Simulation summary

| formula | space group | case | theory | remark | result | observed |
|---|---|---|---|---|---|---|
| L12 HfAl3 | Pm-3m | (111) surface, 16.4 Å film | PBEsol | - | γ_surf 1.17 J/m^2 | - |
| Cd2HgSeTe2 | P3m1 | (11-20) surface, 6.7 Å film | PBEsol | - | avg. NN distance r_NN 2.695 Å; film thickness (nucleus to nucleus) 5.077 Å; minimum nearest-neighbour distance 2.596 Å | - |
| GeSiO4 | Cmmm | In substituting for Si, 1 in 4 | PBEsol | - | unit cell dimension a 6.302 Å; cell length b 6.220 Å; unit cell dimension c 2.863 Å; average distance from the dopant site to its 6 nearest neighbors 2.068 Å; volume change per atom 7.493 % | - |
| ZrWN2 | P-6m2 | (11-20)-oriented surface, t_film = 7.3 Å | BLYP | doubtful: it includes the strain energy of another functional's geometry | γ_surf 0.52 J/m^2 | - |
| CsCl-type argentous fluoride | - | - | PBEsol | - | calculated band gap E_g 0.00 eV | AgF (Fm-3m): band gap = 2.8 eV (4.8 K) |
| O3-NaCoO2 | R-3m | neutral Co vacancy, 28-atom cell, from the pure elements | PBEsol | - | formation energy E_f 2.70 eV | - |
| Nb3BC | Pmc21 | - | r²SCAN | - | heat of formation -0.51 eV per atom | - |
| Ga2AlPAs2 | P3m1 | - | PBE | - | unit cell dimension a 4.006 Å; unit cell dimension c 9.793 Å | - |
| indium metal (In) | - | (001) thin film, around 13 angstroms thick, outermost indium swapped out for silver | PBEsol | doubtful | work function Φ 3.94 eV | - |
| MgZnGa4O8 | F-43m | - | PBEsol | - | K_0 181 GPa | - |
| WTi5C6 | P-1 | chlorine replacing carbon (next to 4 Ti and 2 W), 1/18 substitution | PBE | doubtful: it includes the strain energy of another functional's geometry | substitution energy E_sub 1.58 eV | - |
| nickel monosilicide (NiSi) | - | (100) thin film, around 10 angstroms thick, outermost silicon swapped out for germanium | LDA | - | work function Φ 4.92 eV | - |
| cupric telluride (CuTe) | - | isolated sheet | PBEsol | - | density of electronic states g(E) within roughly 0.4 eV on either side of the Fermi level 0.321 states/eV per atom | - |
| Co2AgCu2 | C2/m | (001)-oriented surface, t_film = 4.3 Å | MACE-MPA-0 (machine-learned potential) | - | γ_surf 2.49 J/m^2 | - |
| rock-salt strontium monoxide | Fm-3m | - | RPBE | - | calculated largest eigenvalue gap in the neighborhood of the Fermi level 3.479 eV; calculated energy gap between occupied and unoccupied states 3.479 eV | band gap = 5.7 eV |
| titanium(II) oxide (TiO) | P-62m | - | PBEsol | - | unit cell dimension a 4.956 Å; unit cell dimension c 2.838 Å | a = 4.994, c = 2.877 Å (single crystal, X-ray diffraction) |